Computed values

## w-BN
PBE results
volume: 6 Å³ per atom
experiment: BN (F-43m): volume 5.91 Å³/atom (diffraction)

## In1 O4 Tl1 Zn1 (R3m)
r2SCAN results
volume: 14 Å³ per atom

## γ-Ge$_{3}$N$_{4}$ (Fd$\bar{3}$m)
PBE results
volume: 10 Å³ per atom

## Ba2 Fe1 Nb1 O6 (P4/mmm), +2.4% strain applied along the [001] axis
r2SCAN results
remark: not the ground state
volume: 14 Å³ per atom

## Hg3 Se1 Te2 (P$\bar{3}$m1)
PET-MAD-S 1.6 (machine-learned potential) results
volume: 27 Å³ per atom

## O4 V1 W1 (Cmmm)
PET-OMat-S (machine-learned potential) results
remark: doubtful: it relaxed to a cell whose proportions differ from the given one's by over 8%
volume: 11 Å³ per atom

## C1 Sn2 (I4$_{1}$/amd)
MACE-MPA-0 (machine-learned potential) results
volume: 19 Å³ per atom

## Cl6 Cs1 Li1 Pb2 (P4/mmm), under an applied pressure of 1.5 GPa
LDA results
volume: 32 Å³ per atom